Simulation summary

PET-OMat-S (machine-learned potential) predicts that MgY2NiCd [Cmmm] (remark: without LO-TO splitting) has a top zone-centre optical mode of 210 1/cm.
PET-MAD-S 1.6 (machine-learned potential) predicts that fluorite MgF2 [Fm-3m] (remark: without LO-TO splitting) has a top zone-centre optical mode of 414 1/cm. Experimentally, MgF2 (rutile, P42/mnm) has a highest zone-centre phonon of 511.2 cm⁻¹ (single crystal, 300 K, Raman spectroscopy).
RPBE+D3 gives CuAu-ordered GaAs0.5Sb0.5 [P-4m2] (remark: without LO-TO splitting) a top zone-centre optical mode of 228 1/cm.
DFT (PBEsol) predicts that In2O [Pn-3m] (remark: without LO-TO splitting) has a top zone-centre optical mode of 320 1/cm.
PET-OMat-S+D3(BJ) (machine-learned potential) gives TiRuIrAl [P4mm] (at 3 GPa) (remark: without LO-TO splitting) a top zone-centre optical mode of 425 1/cm.
SevenNet-l3i5 (machine-learned potential) gives Ca2ScNbO6 [P4/mmm] (remark: without LO-TO splitting) a top zone-centre optical mode of 782 1/cm.
PET-OMat-S (machine-learned potential) predicts that ordered HgS0.5Te0.5 [P3m1] (remark: without LO-TO splitting) has a top zone-centre optical mode of 217 1/cm.
DFT (PBEsol) predicts that GaAlP2 [P-4m2] (-1.5% uniaxial strain along [100]) (remark: without LO-TO splitting) has a top zone-centre optical mode of 438 1/cm.
PBE+D4 gives ordered HgSe0.5Te0.5 [P-4m2] (lattice parameters set to Cd2SeTe values) (remark: without LO-TO splitting) a top zone-centre optical mode of 157 1/cm.
PET-OMAD-S (machine-learned potential) predicts that TiN (+1.5% strain along the [111] axis, no transverse cell relaxation) (remark: without LO-TO splitting) has a top zone-centre optical mode of 522 1/cm.
DFT-LDA predicts that rhombohedral graphite (C) [R-3m] (ε_biax = +1.5% in the (0001) plane) (remark: without LO-TO splitting) has a top zone-centre optical mode of 1510 1/cm. Experimentally, unstrained C (diamond, Fd-3m) has a highest zone-centre phonon of 1331 cm⁻¹ (Raman).
DFT (PBE) gives a two-dimensional (2D) nanosheet of WSe2 (remark: without LO-TO splitting) a top zone-centre optical mode of 300 1/cm.
DFT (PBEsol) predicts that LiPdIn2 [Fm-3m] (remark: without LO-TO splitting) has a top zone-centre optical mode of 314 1/cm.
CHGNet 0.3.0+D3(BJ) (machine-learned potential) gives HfSnO4 [Cmmm] (+2.4% biaxial strain in the (001) plane, other dimensions held) (remark: without LO-TO splitting) a top zone-centre optical mode of 653 1/cm.
MACE-MPA-0 (machine-learned potential) predicts that ordered Sn0.5Ge0.5O2 [Cmmm] (remark: without LO-TO splitting) has a top zone-centre optical mode of 733 1/cm.
DFT (PBE) gives ordered Sr0.5Ba0.5ZrO3 [Amm2] (remark: without LO-TO splitting) a top zone-centre optical mode of 727 1/cm.
PET-OMAD-S+D3(BJ) (machine-learned potential) gives InGaP2 [P-4m2] (on the lattice of InGaAs2) (remark: without LO-TO splitting) a top zone-centre optical mode of 299 1/cm. When unstrained InGaP2 (alloy, F-43m) is measured, the highest zone-centre phonon is 372 cm⁻¹ (infrared transmission).
r2SCAN meta-GGA predicts that KNbO3 [P4mm] (-0.75% uniaxial strain parallel to [110]) (remark: without LO-TO splitting) has a top zone-centre optical mode of 626 1/cm. Experiment gives unstrained KNbO3 (orthorhombic perovskite, Amm2) a highest zone-centre phonon of 600 cm⁻¹ (ceramic, 300 K, Raman).
SevenNet-l3i5+D3(BJ) (machine-learned potential) gives trigonal Te (ε_biax = +0.75% in the (0001) plane) (remark: without LO-TO splitting) a top zone-centre optical mode of 104 1/cm. In experiments on unstrained Te (P3221), the highest zone-centre phonon is 141 cm⁻¹ (Raman at room temperature).
SevenNet-0 (machine-learned potential) gives BaIn2SiGe [I4mm] (remark: without LO-TO splitting) a top zone-centre optical mode of 204 1/cm.
SevenNet-0 (machine-learned potential) predicts that PbCaZrHfO6 [F-43m] (remark: without LO-TO splitting) has a top zone-centre optical mode of 839 1/cm.
GFN1-xTB (tight binding) gives zinc-blende AlAs [F-43m] (-1.5% uniaxial strain along [111]) (remark: without LO-TO splitting) a top zone-centre optical mode of 345 1/cm. Measurements on unstrained AlAs (zinc blende, F-43m) find a highest zone-centre phonon of 363 cm⁻¹ (Raman).
DFT-LDA gives SrAgAs [P6_3/mmc] (+2.4% uniaxial strain parallel to [1-100]) (remark: doubtful: differences from other cells or methods may come from unequal k-meshes, smearings or other settings; without LO-TO splitting) a top zone-centre optical mode of 186 1/cm.
DFT (PBE) predicts that rock salt CdSe (+1.2% uniaxial strain parallel to [111]) (remark: without LO-TO splitting) has a top zone-centre optical mode of 81 1/cm. In the lab, unstrained CdSe (wurtzite, P63mc) shows a zone-centre TO phonon of 166 cm⁻¹ (single crystal, A1).
MACE-MPA-0 (machine-learned potential) predicts that ordered Hg0.5Cd0.5Se [P3m1] (external pressure of 1 GPa) (remark: without LO-TO splitting) has a top zone-centre optical mode of 166 1/cm.
DFT-LDA predicts that ordered Cd0.5Zn0.5Te [R3m] (ε_biax = -1% in the (0001) plane) (remark: without LO-TO splitting) has a top zone-centre optical mode of 185 1/cm.
DFT (PBEsol) gives CdSiN2 [R3m] (ε_biax = -1% in the (0001) plane) (remark: without LO-TO splitting) a top zone-centre optical mode of 1073 1/cm.
PET-OMat-S (machine-learned potential) gives Li2InPb [P63/mmc] (remark: without LO-TO splitting) a top zone-centre optical mode of 320 1/cm.
PET-OMat-S (machine-learned potential) gives AlBP2 [P-4m2] (remark: without LO-TO splitting) a top zone-centre optical mode of 670 1/cm.
rigid-ion Morse (force field) predicts that Zr2TiSiO8 [Cmmm] (remark: without LO-TO splitting) has a top zone-centre optical mode of 947 1/cm.
r2SCAN meta-GGA gives stannite Cu2HgSiTe4 (ε_biax = -3.6% in the (001) plane) (remark: without LO-TO splitting) a top zone-centre optical mode of 368 1/cm.
PET-MAD-S 1.6 (machine-learned potential) gives LiZnAlF6 [P312] (remark: without LO-TO splitting) a top zone-centre optical mode of 572 1/cm.